formula; symmetry; measured; functional; E_f [eV/atom]
LuK3F6; #12; -; DFT (r2SCAN); -3.6
Cu2IrBa; #160; -; DFT (r2SCAN); -0.1
La8GeP3Te4; #166; -; r²SCAN+rVV10; -1.8
CuRh4Ca2Sb3; #115; -; DFT (r2SCAN); -0.7
Zn17TiHf; #160; -; DFT (r2SCAN); -0.1
PtBa8As2; #12; -; DFT (r2SCAN); -0.7
Na2UO4; Pccn; formation enthalpy -1880 kJ/mol, or -2.79 eV per atom (at 298 K, by solution calorimetry); DFT (r2SCAN); -2.8
Y2LaS4; #63; -; DFT (r2SCAN); -2.4
Zn2Ag2KCl7; #155; -; r²SCAN+rVV10; -1.2
Ni3K2S4; #70; -; DFT (r2SCAN); -0.9
SnSb4Se7; P21/m; -; r²SCAN+rVV10; -0.3
MoDyC2; #62; -; DFT (r2SCAN); -0.4
Na5FrAs2; #71; -; r²SCAN+rVV10; -0.5
Ti8FeZn3; P4/mmm; -; DFT (r2SCAN); -0.2
TlAgUSe4; P-1; -; r²SCAN+rVV10; -0.8
ordered Sn0.25Ge0.75Cl2; #1; -; r²SCAN+rVV10; -0.9
IrLaBN; #129; -; DFT (r2SCAN); -1.2
NpAlCaO6; #163; -; DFT (r2SCAN); -3.0
CrGeTe3; #36; -; r²SCAN+rVV10; -0.2
RhNaP2O7; #4; -; DFT (r2SCAN); -2.1
Ag3PdCa; #11; -; DFT (r2SCAN); -0.2
CuSrAs2O7; #14; -; DFT (r2SCAN); -1.7
La6As3TeS2; #12; -; r²SCAN+rVV10; -2.1
C18H20N8O2Pd; #2; -; r²SCAN+rVV10; -0.1
AuY4Se2S; #10; -; DFT (r2SCAN); -1.8
OsSrRa2O6; #87; -; DFT (r2SCAN); -2.4
CrCo4Ni; P4/mmm; -; DFT (r2SCAN); 0.1
CuNi2Sb; #139; -; DFT (r2SCAN); -0.1
Y4CaS4; #12; -; DFT (r2SCAN); -2.0
Al3W2Sc4C3; #15; -; DFT (r2SCAN); -0.5
MgBa2B6O12; #148; -; DFT (r2SCAN); -2.9
Al5Sc4Ca; #123; -; DFT (r2SCAN); -0.4